Calculated properties

Task: estimate the mBJ result for LaGeN<sub>2</sub>F (Cmcm, orthorhombic) (under uniaxial strain of -2.4% in the [100] direction, other dimensions fixed).
Answer: calculated band gap 2.59 eV

Q: What does GGA-PBEsol give for InSn<sub>2</sub>Au<sub>3</sub> (P-6m2, hexagonal)?
A: The density of states within about 0.2 eV of the Fermi energy is 0.338 states/eV per atom.

Task: estimate the HISS result for La2PtGe3 (Imm2) (on the lattice of La2PtSi3).
Answer: density of states within about 0.2 eV of the Fermi energy 0.338 states/eV per atom

Q: What does r²SCAN+D3(BJ)-ATM give for Rb2TlAsO4 (Imm2) (remark: doubtful)?
A: The average electron effective mass is 0.92 m_e.

Q: What does PBE0+SOC give for Ba3HfSnPbO9 (P3m1, no. 156)?
A: The calculated minimum direct band gap is 3.780 eV.

Task: estimate the MACE-MPA-0 (machine-learned potential) result for ZrYBa<sub>2</sub>O<sub>6</sub> (C2/m, monoclinic) (+2.4% biaxial strain parallel to (001)).
Answer: lowest ω<sub>opt</sub>(Γ) (< 0 if imaginary) 23.97 cm⁻¹

Task: estimate the rev-vdW-DF2 result for Rh2O3(II)-type indium sesquioxide (+4.5% biaxial strain parallel to (001)).
Answer: calculated band gap 0.44 eV
Experimentally, unstrained In2O3 (cubic bixbyite, Ia-3) has a band gap of 2.7 eV (single crystal, photoemission).

Q: What does PET-OMat-S (machine-learned potential) give for Al<sub>6</sub>Pt<sub>4</sub>NbTa (I4/mmm, tetragonal)?
A: The shear modulus (VRH average) is 48.02 GPa, the Young's modulus E in the Hill approximation is 128.8 GPa, the second-order elastic constant C<sub>11</sub> is 195.6 GPa, the second-order elastic constant C<sub>12</sub> is 125.0 GPa, the second-order elastic constant C<sub>13</sub> is 122.9 GPa and the second-order elastic constant C<sub>33</sub> is 132.2 GPa.

Task: estimate the GGA-PBEsol result for Cr<sub>2</sub>W (Fmmm, orthorhombic).
Answer: V/N 12.8 Å³/atom

Q: What does PET-OMat-S (machine-learned potential) give for AuCuRuV (Pmmm, orthorhombic)?
A: The shear modulus (VRH average) is 85.31 GPa, the Young's modulus E in the Hill approximation is 222.4 GPa, the Poisson's ratio ν<sub>H</sub> in the Hill approximation is 0.303, the longitudinal wave velocity of the polycrystalline aggregate is 4.990 km/s, the isotropic aggregate V<sub>S</sub> is 2.651 km/s and the Debye temperature from elastic wave velocities is 365.0 K.

Q: What does GGA-PBEsol give for Zn<sub>4</sub>Be<sub>4</sub>S<sub>5</sub>Se<sub>3</sub> (R3m, rhombohedral)?
A: The bulk elastic modulus is 80 GPa.

Q: What does MACE-MPA-0 (machine-learned potential) give for Ga<sub>2</sub>Na<sub>2</sub>O<sub>2</sub>SSe (Pm, monoclinic) (+1% biaxial strain parallel to (001))?
A: The V/N is 20.0 Å³/atom.